First-principles data

tetragonal Ni2TaSi2 (I4/mmm, #139) / DFT-LDA (remark: without LO-TO splitting) / highest-frequency Γ mode without LO–TO splitting 570 cm⁻¹
tetragonal Ag2MgBaSi (I-4m2, #119) / r2SCAN meta-GGA (remark: without LO-TO splitting) / highest-frequency Γ mode without LO–TO splitting 225 cm⁻¹
rhombohedral In3Te4 (R-3m, #166), +1.5% uniaxial strain along [1-100] / r2SCAN+D3(BJ) (remark: without LO-TO splitting) / highest-frequency Γ mode without LO–TO splitting 157 cm⁻¹
trigonal Si3C (P-3m1, #164) / HSE06 hybrid DFT (remark: without LO-TO splitting) / highest-frequency Γ mode without LO–TO splitting 782 cm⁻¹
cubic WBaO3 (Pm-3m, #221) / HSEsol (remark: without LO-TO splitting) / highest-frequency Γ mode without LO–TO splitting 607 cm⁻¹
CuPb2As3 (Cc) / r2SCAN meta-GGA (remark: without LO-TO splitting) / highest-frequency Γ mode without LO–TO splitting 233 cm⁻¹
hexagonal Al3Pt2Y (P6/mmm, #191) / DFT (PBEsol) (remark: without LO-TO splitting) / highest-frequency Γ mode without LO–TO splitting 472 cm⁻¹
BaPdGe3 (I4mm), at 0.5 GPa / HSE06 hybrid DFT (remark: without LO-TO splitting) / highest-frequency Γ mode without LO–TO splitting 195 cm⁻¹
orthorhombic Mo3B4 (Immm, #71) / r2SCAN meta-GGA (remark: without LO-TO splitting) / highest-frequency Γ mode without LO–TO splitting 773 cm⁻¹
tetragonal InCuSr2O3S (P4/nmm, #129), +1.6% biaxial strain in the (001) plane / SevenNet-0 (machine-learned potential) (remark: without LO-TO splitting) / highest-frequency Γ mode without LO–TO splitting 572 cm⁻¹
tetragonal CoLaAs (I4_1md, #109) / SevenNet-l3i5 (machine-learned potential) (remark: without LO-TO splitting) / highest-frequency Γ mode without LO–TO splitting 188 cm⁻¹
1T-hafnium diselenide / r2SCAN+rVV10 (remark: without LO-TO splitting) / highest-frequency Γ mode without LO–TO splitting 221 cm⁻¹
triclinic AlPTeSe3 (P1, #1) / DFT (PBEsol) (remark: without LO-TO splitting) / highest-frequency Γ mode without LO–TO splitting 404 cm⁻¹
Sr2PdZnN (P4/mmm) / HSE06 hybrid DFT (remark: without LO-TO splitting) / highest-frequency Γ mode without LO–TO splitting 612 cm⁻¹
monoclinic mercury(II) molybdate (C2/c, #15), +2.4% biaxial strain in the (100) plane / r2SCAN meta-GGA (remark: without LO-TO splitting) / highest-frequency Γ mode without LO–TO splitting 938 cm⁻¹
orthorhombic ZnPt2La2 (Immm, #71) / r2SCAN meta-GGA (remark: without LO-TO splitting) / highest-frequency Γ mode without LO–TO splitting 169 cm⁻¹
A15 trivanadium silicide / rev-vdW-DF2 (remark: without LO-TO splitting) / highest-frequency Γ mode without LO–TO splitting 344 cm⁻¹
monoclinic SnGeSi2O8 (P2/m, #10) / PET-OMAD-S (machine-learned potential) (remark: without LO-TO splitting) / highest-frequency Γ mode without LO–TO splitting 893 cm⁻¹
tetragonal La2AsS (P4/mmm, #123) / r2SCAN meta-GGA (remark: without LO-TO splitting) / highest-frequency Γ mode without LO–TO splitting 223 cm⁻¹
tetragonal Ga4BAs5 (I-4, #82) / r2SCAN meta-GGA (remark: without LO-TO splitting) / highest-frequency Γ mode without LO–TO splitting 559 cm⁻¹
tetragonal Al2Ga2InAs5 (I-4m2, #119) / PET-OMat-S (machine-learned potential) (remark: without LO-TO splitting) / highest-frequency Γ mode without LO–TO splitting 368 cm⁻¹
NaVCl3 (P63/mmc) / HSE06 hybrid DFT (remark: not the ground state; without LO-TO splitting) / highest-frequency Γ mode without LO–TO splitting 343 cm⁻¹
trigonal mercury telluride (P3_221, #154), +1.2% shear strain between [11-20] and [0001] / MACE-MPA-0 (machine-learned potential) (remark: without LO-TO splitting) / highest-frequency Γ mode without LO–TO splitting 166 cm⁻¹; vs observed: HgTe (zinc blende, F-43m): highest zone-centre phonon = 116 cm⁻¹ (film, 1.5 K, resonant Raman scattering)
orthorhombic LiAuNb (Cmme, #67), at 9 GPa / PET-OMat-S (machine-learned potential) (remark: without LO-TO splitting) / highest-frequency Γ mode without LO–TO splitting 480 cm⁻¹